Computed values

## CdZnGa4O8 (space group R3m)
HSE06 hybrid DFT results
calculated lowest direct bandgap: 2.700 eV

## ordered In0.4Al0.6Sb (space group No. 119)
HSE06 hybrid DFT results
calculated lowest direct bandgap: 1.359 eV

## Pb5SnS5Te (space group No. 156)
HSE06 hybrid DFT results
remark: doubtful
calculated lowest direct bandgap: 1.139 eV

## MgBi2 (space group No. 98)
HLE17 results
calculated lowest direct bandgap: 0.702 eV

## Pb3CdSeTe3 (space group No. 38)
DFT (PBEsol) results
calculated lowest direct bandgap: 0.480 eV

## ordered AlP0.8As0.2 (space group No. 44), under 8 GPa pressure
DFT (PBEsol) results
calculated lowest direct bandgap: 1.097 eV

## barium fluorosilicate (BaSiF6) (space group No. 148)
DD-RSH-CAM results
calculated lowest direct bandgap: 14.69 eV

## orthorhombic potassium cyanide (space group No. 59), under +4.5% shear between [001] and [100]
HLE17 results
calculated lowest direct bandgap: 6.583 eV

## Al2BAs3 (space group No. 156), ε_biax = +2% in the (0001) plane
B3PW91 results
calculated lowest direct bandgap: 1.443 eV

## ordered Sn0.5Si0.5O2 (space group No. 82), -3.6% [100] uniaxial strain
HSE06 hybrid DFT results
calculated lowest direct bandgap: 5.455 eV
E_strained − E_unstrained: 3.537 meV/atom

## GeSi2 (space group No. 164), ε_biax = +0.5% in the (0001) plane
GW (G0W0@HSE06) results
calculated lowest direct bandgap: 2.036 eV

## PbAs2Te4 (space group No. 166), lattice fixed to that of GeAs2Te4
HSE06 hybrid DFT results
calculated lowest direct bandgap: 0.795 eV

## ordered In0.5Ga0.5N (space group No. 156), under 3 GPa pressure
DFT (PBEsol) results
calculated lowest direct bandgap: 0.365 eV
observed: In0.5Ga0.5N (alloy, wurtzite, P63mc): band gap 1.75 eV (film, 295 K, optical absorption)

## RbCdInBr6 (space group No. 149)
r²SCAN+D3(BJ)-ATM results
calculated lowest direct bandgap: 3.273 eV

## ordered CaS0.25Se0.75 (space group No. 123)
DD-RSH-CAM results
calculated lowest direct bandgap: 3.774 eV

## In2SnS5 (space group No. 1), lattice fixed to that of In2SnSe5
DFT (PBEsol) results
calculated lowest direct bandgap: 1.350 eV

## Li4NCl (space group No. 166), biaxially strained by +1% in the (0001) plane, cell otherwise fixed
PBE0@PBE results
calculated lowest direct bandgap: 3.729 eV

## RbK2I3 (space group No. 164)
DSH results
calculated lowest direct bandgap: 6.623 eV

## In3Al2Sb5 (space group I-4m2)
mBEEF results
calculated lowest direct bandgap: 0.525 eV

## NaHBrI (space group No. 6)
HSE06 hybrid DFT results
calculated lowest direct bandgap: 4.554 eV

## Mg2Zn4S3Se3 (space group No. 10), lattice fixed to that of Mg2Cd4S3Se3
r2SCAN meta-GGA results
calculated lowest direct bandgap: 0.677 eV

## YTeCl (space group No. 129)
vdW-DF-C09 results
calculated lowest direct bandgap: 0.532 eV

## Sc2InGaN4 (space group P2/m), +2.4% biaxial strain in the (001) plane, other dimensions held
DFT (PBEsol) results
calculated lowest direct bandgap: 1.835 eV

## SrCd2P2 (space group P-3m1)
DFT (PBEsol) results
calculated lowest direct bandgap: 0.754 eV
observed: band gap 1.29 eV (a direct gap, at 298 K, by photoluminescence, on a powder)